MACE-MPA-0 (machine-learned potential) predicts that Ge2 Pb1 Si1 (space group P3m1) (-0.8% uniaxial strain parallel to [1-100]) has an atomic volume of 26.5 Å3/atom.
DFT (PBEsol) gives In5P3Bi2 (space group I-4m2) a G_Hill of 20.78 GPa, a Hill-averaged Young's modulus of 54.88 GPa, a C11 of 86.34 GPa, a C12 of 26.40 GPa, a C13 of 40.54 GPa and a C33 of 70.72 GPa.
In experiments on PtAs2 (Pa-3), the formation enthalpy is -175.7 kJ/mol (powder, 298 K, torsion effusion decomposition pressures). rev-vdW-DF2 predicts that sperrylite (platinum diarsenide) has a heat of formation of -0.46 eV atom⁻¹.
r2SCAN meta-GGA gives antiperovskite Sc3AlC (space group Pm-3m) an atomic volume of 18.3 Å3/atom.
PBE+U gives Cd1 Gd1 Zn10 (space group Imma) an atomic volume of 16.8 Å3/atom.
MACE-MPA-0 (machine-learned potential) predicts that TaNbC2 (space group Pmm2) has a bulk elastic modulus of 316 GPa.
optB86b-vdW predicts that Pb4TiRuTa2O12 (space group I4/mmm) (remark: doubtful: it includes the strain energy of another functional's geometry) has a heat of formation of -2.20 eV atom⁻¹.
DFT (PBEsol) predicts that Pt6 S1 Te5 (space group Cm) (under +5.4% shear between [100] and [010]) has a density of states N(E) averaged over approximately E_F ± 0.4 eV of 0.464 states/eV per atom, a strain energy E_s of 6.281 meV per atom and a shear stress component of 1.746 GPa.
optB88-vdW predicts that O6 Sn1 Sr2 Ti1 (space group P4/mmm) (remark: doubtful: it includes the strain energy of another functional's geometry) has a heat of formation of -3.00 eV atom⁻¹.
WC predicts that Ca1 O6 Sr1 Zr2 (space group I-42m) (remark: doubtful: it includes the strain energy of another functional's geometry) has a heat of formation of -3.36 eV atom⁻¹.
r2SCAN meta-GGA gives W2MnB2 (space group P4/mbm) a net magnetic moment μ of 0.49 μB/atom.
DFT (PBE) gives Al1 La6 Sb1 (space group P4/mmm) an atomic volume of 31.3 Å3/atom.
DFT (PBE) predicts that Mo1 N5 Ti4 (space group R-3m) (-2% isotropic strain within the (0001) plane) has an average in-plane stress (tensile positive) of -10.66 GPa.
DFT-LDA gives WReS2Se2 (space group P-6m2) (at 2 GPa) an atomic volume of 17.8 Å3/atom.
CHGNet 0.3.0 (machine-learned potential) predicts that ordered Cd0.75Zn0.25S (space group P-43m) has a longitudinal acoustic velocity (polycrystalline average) of 3.889 km s⁻¹, a transverse sound velocity v_t of the polycrystalline aggregate of 1.560 km s⁻¹ and a Debye temperature (elastic) of 180.7 K.
r2SCAN meta-GGA gives a sheet of MnI2 (on the lattice of MgI2) a valence band maximum below the vacuum level of 5.81 eV.
GLLB-SC gives Ga2 Ge1 Mg1 N4 (space group I-4) (-1.5% isotropic strain within the (110) plane) a calculated E_gap of 3.51 eV.
DFT (PBEsol) predicts that Ge1 Hf1 O8 Sn2 (space group Pmmm) (+0.8% isotropic strain within the (100) plane) has a strain energy E_s of 1.492 meV per atom and an average in-plane stress (tensile positive) of 2.534 GPa.
GLLB-SC predicts that Ba2 Br6 Mg1 (space group P-3m1) has a calculated minimum vertical band gap of 6.298 eV.
HSE06@PBE gives Ga3 In3 O12 W1 (space group R3) (+2% isotropic strain within the (0001) plane) a calculated minimum vertical band gap of 3.452 eV.
When SrCl2 (Fm-3m) is measured, the volume is 28.30 Å³/atom (diffraction). MS2 predicts that SrCl2 (space group Pnnm) has an atomic volume of 33.6 Å3/atom.
EAM (force field) gives Fe3 Ni4 Pt1 (space group R-3m) (remark: without LO-TO splitting) a highest phonon wavenumber at q = 0 (without LO–TO splitting) of 302 cm-1.
MACE-MPA-0 (machine-learned potential) predicts that Hf2 K1 La1 Se6 (space group P4/mmm) (remark: without LO-TO splitting) has a highest phonon wavenumber at q = 0 (without LO–TO splitting) of 234 cm-1.
PET-MAD-S 1.6 (machine-learned potential) gives In1 N2 Y1 (space group R-3m) a C44 of 67.78 GPa, a Hill-averaged Poisson ratio of 0.301, a longitudinal acoustic velocity (polycrystalline average) of 6.476 km s⁻¹, a transverse sound velocity v_t of the polycrystalline aggregate of 3.453 km s⁻¹ and a Debye temperature (elastic) of 482.4 K.